{"formula": "barium zinc oxide (Ba3ZnO4)", "sg": "R-3c", "xc": "PBEsol", "cell length a [angstrom]": 7.827, "lattice parameter c [angstrom]": 16.36, "calculated density [g cm⁻³]": 6.214, "average nearest-neighbor distance [angstrom]": 2.302}
{"formula": "S2TaTe2W", "sg": "P3m1", "xc": "r2SCAN+D3(BJ)", "cell length a [angstrom]": 3.382, "lattice parameter c [angstrom]": 26.65, "calculated density [g cm⁻³]": 8.609, "average nearest-neighbor distance [angstrom]": 2.579, "shortest center-to-vertex distance in the S coordination polyhedron [angstrom]": 2.431, "longest S bond length in the first coordination shell [angstrom]": 2.460}
{"formula": "BaAu2VSe4", "sg": "I222", "case": "spins ferromagnetic", "xc": "PBEsol", "cell length a [angstrom]": 6.392, "unit-cell parameter b [angstrom]": 7.826, "lattice parameter c [angstrom]": 8.281, "calculated density [g cm⁻³]": 7.200, "average nearest-neighbor distance [angstrom]": 2.499}
{"formula": "HP1-silicon(IV) sulfide", "case": "-3.6% uniaxial strain along [001]", "xc": "HSE06+D3", "cell length a [angstrom]": 6.212, "unit-cell parameter b [angstrom]": 8.125, "lattice parameter c [angstrom]": 5.662, "calculated density [g cm⁻³]": 2.164, "average nearest-neighbor distance [angstrom]": 2.120, "shortest center-to-vertex distance in the Si coordination polyhedron [angstrom]": 2.117, "experiment": "unstrained SiS2 (Ibam): density = 2020 kg/m³ (298 K)"}
{"formula": "CoGeNi3Si3", "sg": "R3", "case": "-3% biaxial strain in the (0001) plane", "xc": "r2SCAN", "cell length a [angstrom]": 6.148, "lattice parameter c [angstrom]": 8.026, "calculated density [g cm⁻³]": 7.431, "average nearest-neighbor distance [angstrom]": 2.319, "shortest center-to-vertex distance in the Ni coordination polyhedron [angstrom]": 2.301, "longest Ni bond length in the first coordination shell [angstrom]": 2.849}
{"formula": "Bi4Se3Te3", "sg": "R3m", "xc": "HSE06+D3", "cell length a [angstrom]": 4.246, "lattice parameter c [angstrom]": 60.71, "calculated density [g cm⁻³]": 7.649, "average nearest-neighbor distance [angstrom]": 2.998, "shortest center-to-vertex distance in the Bi coordination polyhedron [angstrom]": 2.865, "longest Bi bond length in the first coordination shell [angstrom]": 3.090}
{"formula": "NpGa3 intermetallic", "sg": "Pm-3m", "xc": "PBEsol", "cell length a [angstrom]": 4.185, "calculated density [g cm⁻³]": 10.11, "average nearest-neighbor distance [angstrom]": 2.959}
{"formula": "C8H6N2O2S4", "sg": "P-1", "case": "at 1.5 GPa", "xc": "r2SCAN+D3(BJ)", "cell length a [angstrom]": 4.602, "unit-cell parameter b [angstrom]": 5.349, "lattice parameter c [angstrom]": 10.15, "calculated density [g cm⁻³]": 1.956, "average nearest-neighbor distance [angstrom]": 1.293, "experiment": "C8H6N2O2S4 (P-1): a = 4.733, b = 5.627, c = 10.879 Å (single crystal, 298 K, single-crystal X-ray diffraction, on the paper's own axes)"}
{"formula": "Pt3SSe9Sn2", "sg": "Cm", "xc": "HSE06+D3", "cell length a [angstrom]": 22.43, "unit-cell parameter b [angstrom]": 3.729, "lattice parameter c [angstrom]": 8.689, "calculated density [g cm⁻³]": 7.484, "average nearest-neighbor distance [angstrom]": 2.501, "cell angle beta (conventional cell) [degrees]": 107.1}
{"formula": "Au6Ba2GeSi", "sg": "P4mm", "case": "at 6 GPa", "xc": "r2SCAN", "cell length a [angstrom]": 6.290, "lattice parameter c [angstrom]": 5.453, "calculated density [g cm⁻³]": 11.98, "average nearest-neighbor distance [angstrom]": 2.619, "shortest center-to-vertex distance in the Si coordination polyhedron [angstrom]": 2.406, "longest Si bond length in the first coordination shell [angstrom]": 2.471}
{"formula": "C8H7ClO2Ru", "sg": "P-1", "xc": "r2SCAN+D3(BJ)", "cell length a [angstrom]": 6.751, "unit-cell parameter b [angstrom]": 7.574, "lattice parameter c [angstrom]": 9.407, "calculated density [g cm⁻³]": 2.059, "average nearest-neighbor distance [angstrom]": 1.225, "shortest center-to-vertex distance in the Ru coordination polyhedron [angstrom]": 1.858}
{"formula": "C26H18Se2", "sg": "P-1", "case": "at 4 GPa", "xc": "HSE06+D3", "cell length a [angstrom]": 9.554, "unit-cell parameter b [angstrom]": 9.903, "lattice parameter c [angstrom]": 10.02, "calculated density [g cm⁻³]": 2.006, "average nearest-neighbor distance [angstrom]": 1.167, "shortest center-to-vertex distance in the H coordination polyhedron [angstrom]": 1.075, "experiment": "C26H18Se2 (P-1): a = 10.598, b = 11.575, c = 9.947 Å (single crystal, 292.2 K, single-crystal X-ray diffraction, on the paper's own axes)"}
{"formula": "CZSiS", "sg": "Pmn21", "case": "+0.75% uniaxial strain along [001]", "xc": "HSE06", "cell length a [angstrom]": 7.332, "unit-cell parameter b [angstrom]": 6.459, "lattice parameter c [angstrom]": 6.198, "calculated density [g cm⁻³]": 3.946, "average nearest-neighbor distance [angstrom]": 2.205, "shortest center-to-vertex distance in the Zn coordination polyhedron [angstrom]": 2.333, "experiment": "Cu2ZnSiS4 (Pmn21): a = 7.437, b = 6.4, c = 6.139 Å (single crystal, 296 K, single-crystal X-ray diffraction, on the paper's own axes); unstrained Cu2ZnSiS4 (orthorhombic wurtz-stannite, Pmn21): density = 3.94 g/cm³ (observed)"}
{"formula": "strontium manganese rhodium arsenide (SrMnRhAs2)", "sg": "F222", "xc": "PBEsol", "cell length a [angstrom]": 5.654, "unit-cell parameter b [angstrom]": 5.656, "lattice parameter c [angstrom]": 11.92, "calculated density [g cm⁻³]": 6.887, "average nearest-neighbor distance [angstrom]": 2.584}
{"formula": "Ga2Al3N4P", "sg": "I-4m2", "xc": "r2SCAN", "cell length a [angstrom]": 3.293, "lattice parameter c [angstrom]": 22.52, "calculated density [g cm⁻³]": 4.180, "average nearest-neighbor distance [angstrom]": 1.968}
{"formula": "Mg3O8Si2Sn", "sg": "C2/m", "case": "+1% biaxial strain in the (100) plane", "xc": "HSE06", "cell length a [angstrom]": 11.62, "unit-cell parameter b [angstrom]": 5.885, "lattice parameter c [angstrom]": 5.001, "calculated density [g cm⁻³]": 3.663, "average nearest-neighbor distance [angstrom]": 1.785, "shortest center-to-vertex distance in the O coordination polyhedron [angstrom]": 1.627}